Simulation summary

[r2SCAN-L] NbW3S3Se5 (space group P3m1), -2% isotropic strain within the (0001) plane: DOS near EF (about ±0.4 eV) = 0.277 states/eV per atom
[revTPSS] 21R-SiC (space group R3m), at 4 GPa: electron effective mass m* = 0.48 mₑ; vs lab value: SiC (phase not stated) at ambient pressure: electron mass = 0.6 m_e
[PET-OMat-S (machine-learned potential)] MoW3S7Te (space group P3m1) (remark: doubtful: it includes the strain energy of another functional's geometry): heat of formation = -0.7 eV atom⁻¹
[r2SCAN] TaNb2MoCo8 (space group P3m1), pressure: 10 GPa (remark: doubtful): atomic volume = 12 A^3/atom
[OFR2] HfZr2Pt2NiAl3 (space group Amm2): DOS near EF (about ±0.4 eV) = 0.408 states/eV per atom
[HSE06+D3] C19H14F6N2 (space group P-1), at 1.5 GPa: unit cell dimension a = 8.827 angstrom, lattice parameter b = 8.705 angstrom, c lattice constant = 11.05 angstrom, mass density = 1.692 g/cm³, avg. NN distance rNN = 1.187 angstrom, minimum first-shell coordination distance d_min of C = 1.074 angstrom; vs lab value: C19H14F6N2 (P-1): a = 8.858, b = 9.351, c = 11.404 Å (single crystal, 90 K, single-crystal X-ray diffraction, on the paper's own axes)
[ωB97X] Cu3AgTiTe4 (space group I222), -0.8% isotropic strain within the (001) plane: calculated minimum direct band gap = 5.765 eV
[LC-ωPBE] γ-Ba4Ta2O9 (space group P63/m), +2.4% uniaxial deformation along [1-100]: calculated minimum direct band gap = 11.04 eV
[r2SCAN] SrNbS3 (space group Pm-3m): DOS near EF (about ±0.2 eV) = 0.275 states/eV per atom
[PBEsol] NbVInC (space group P-3m1): atomic volume = 14 A^3/atom
[PET-OMAD-S (machine-learned potential)] HfGe2 (space group Cmcm), +3% uniaxial deformation along [100]: E(ε) − E(0) = 6.276 meV per atom, stress along the uniaxial loading direction (positive for tension) = 3.904 GPa
[r2SCAN] CoIr2Ge4 (space group C2/m): DOS near EF (about ±0.2 eV) = 0.315 states/eV per atom, DOS spin polarization near EF = -12.03 %, maximum spin magnetic moment on a single atom = 0.726 μB